DFT results

compound, symmetry, system, functional, remark, result, experiment
Mg2SbN, No. 166, -, DFT (PBEsol), -, volume 16.6 Å³ per atom, -
ordered CdSi0.5Ge0.5P0.5As1.5, No. 1, -, PET-OMat-S (machine-learned potential), -, bulk modulus 57 GPa, -
P, No. 10, uniaxially strained by +1% along [010], r²SCAN+D3(BJ), doubtful: the gap is so narrow that the bands may be crossed or inverted, calculated band gap 0.09 eV, "unstrained P (orthorhombic layered black phosphorus, Cmce): band gap 0.3 eV (electrical measurements)"
MgIn2SnO6, R3, +1% uniaxial strain along [1-100], HSE06 hybrid DFT, -, calculated smallest direct gap 3.475 eV, -
Cr6MnCoSn4, No. 107, -, DFT (PBEsol), doubtful, net moment 0.01 μB per atom, -
Ti3GaC, No. 63, "under uniaxial strain of -2.4% in the [001] direction, other dimensions fixed", HSE06 hybrid DFT, -, "density of states within about 0.2 eV of the Fermi level 0.446 states/eV per atom; energy relative to the unstrained cell 9.487 meV/atom; uniaxial stress, positive in tension -9.387 GPa", -
Ti3IrRhIn3, P-6, -, PET-MAD-S 1.6 (machine-learned potential), without LO-TO splitting, top optical phonon 277 cm⁻¹, -
Ag2ZnSiTe4, No. 82, -, MS0, -, volume 29.3 Å³ per atom, -
BaSrLaRuO6, No. 146, uniaxially strained by +3% along [11-20], r2SCAN meta-GGA, not the ground state, net moment 0.30 μB per atom, -
ordered Cs0.5Rb0.5AuTeSe2, No. 5, -, DD-r²SCANH, -, calculated band gap 2.09 eV, -
TaPd6Zn, No. 123, -, MS-B86bl, -, volume 14.7 Å³ per atom, -
Nb4Rh4BiSb3, P-43m, -, PET-OMat-S (machine-learned potential), -, bulk modulus 134 GPa, -